Simulation summary

HSE06 run on h-boron nitride (#194), Co_B center, 1 in 24 finished: computed largest gap near E_F = 1.803 eV, computed energy separation between the highest filled and lowest empty states = 1.201 eV, net spin magnetization integrated over the cell = 2 μ_B, maximum local spin moment = 1.878 μ_B [observed: undoped BN (hexagonal, P63/mmc): band gap 6.0 eV (direct)]
AM05 run on Cr2MnO8Sr (#147), vanadium replacing chromium, 1 in 6 (remark: not the ground state; doubtful) finished: computed largest gap near E_F = 0.683 eV
r2SCANh run on NiO10Te2V2 (#2) finished: computed largest gap near E_F = 2.226 eV, computed energy separation between the highest filled and lowest empty states = 2.226 eV, maximum local spin moment = 1.680 μ_B
r2SCAN+rVV10 run on Mg2STe6Zn5 (#160), V_Te× center (site 6 of 6), 42-atom cell (remark: doubtful: the cells may differ in a second way, such as a distortion that only some of them made, so their differences needn't come from the stated change) finished: computed largest gap near E_F = 1.505 eV, computed energy separation between the highest filled and lowest empty states = 1.505 eV
HSE06 run on CdF2 (cadmium fluoride) (#136) finished: computed largest gap near E_F = 4.947 eV, computed energy separation between the highest filled and lowest empty states = 4.947 eV [observed: CdF2 (Fm-3m): band gap 7.8 eV (an indirect gap, at an unstated temperature)]
HSE06 run on RuSi7Ge8 (Cm), close pair finished: computed largest gap near E_F = 0.413 eV, computed energy separation between the highest filled and lowest empty states = 0.413 eV
HSE06 run on GeSi5 (Pmm2), B substituting for Si (site 1 of 7), 1 in 40 finished: computed largest gap near E_F = 0.895 eV, computed energy separation between the highest filled and lowest empty states = 0.000 eV
HSE06 run on M'-type gadolinium tantalate, Ir_Ta center, 1 in 4 finished: computed largest gap near E_F = 1.605 eV, computed energy separation between the highest filled and lowest empty states = 1.530 eV, net spin magnetization integrated over the cell = 30 μ_B, maximum local spin moment = 6.944 μ_B
HISS+SOC run on Cd3Mg3S2Te4 (#1), Te_Cd× center (site 1 of 3), 36-atom cell finished: computed largest gap near E_F = 1.996 eV, computed energy separation between the highest filled and lowest empty states = 1.996 eV
r2SCAN run on Ba2Cl6Sr (#189) finished: computed largest gap near E_F = 4.913 eV, computed energy separation between the highest filled and lowest empty states = 4.913 eV
HSE03 run on CuSe7SiY3 (#173) finished: computed largest gap near E_F = 2.264 eV, computed energy separation between the highest filled and lowest empty states = 2.264 eV
PBE0 run on CsMnTe2 (#2), Mg_Mn center, 1 in 8 (remark: doubtful) finished: computed largest gap near E_F = 0.767 eV, computed energy separation between the highest filled and lowest empty states = 0.000 eV